Simulation summary

Calculations on the (11-20) surface of ScTiCN in R3m (4.7 Å film) with DFT (PBE) yield a work function of 3.9 eV. With DFT (PBE), we obtain for a (110) film of HfCoSi (about 8 Å thick (on the ordered crystal's own axes), with Ni for the outermost Co) a work function of 3.9 eV. Calculations on the (110) surface of Fe2CoCu in Pmmm (8.3 Å film) with revPBE yield a work function of 4.6 eV. Calculations on the (11-20) surface of WMoN2 in P-6m2 (4.3 Å film) with DFT (PBEsol) yield a work function of 4.3 eV. With DFT (PBEsol), we obtain for a neutral Bi-on-Sr antisite in a sheet of SrBiTe2F (20-atom cell) (remark: doubtful) a work function of 4.4 eV. Calculations on the (11-20) surface of LaAl2Ge2 in P-3m1 (6.5 Å film) with DFT-LDA yield a work function of 3.9 eV. With r2SCAN meta-GGA, we obtain for the (100) surface of TaW in Cmmm (4.8 Å film) a work function of 3.6 eV. With r2SCAN meta-GGA, we obtain for the (0001) face of trigonal tellurium in P3$_{2}$21 (21.9 Å thick film) a work function of 4.9 eV. Measurements on Te (P3121) find a work function of 4.95 eV. With DFT-LDA, we obtain for the (100) surface of CoNiSi4 in Pmmn (7.5 Å film) a work function of 5.1 eV. Calculations on the (110) face of strontium copper antimonide SrCu$_{2}$Sb$_{2}$ in P4/nmm (6.8 Å thick film) with r2SCAN meta-GGA yield a work function of 4.1 eV. Calculations on the (010) surface of CoNiSi2 in Pmn21 (5.2 Å film) with DFT (PBEsol) yield a work function of 5.0 eV. Calculations on a 2D sheet of tantalum(IV) sulfide in R$\bar{3}$m (4-layer slab) with DFT-LDA yield a work function of 5.3 eV. Measurements on TaS2 (P63/mmc) find a work function of 5.6 eV.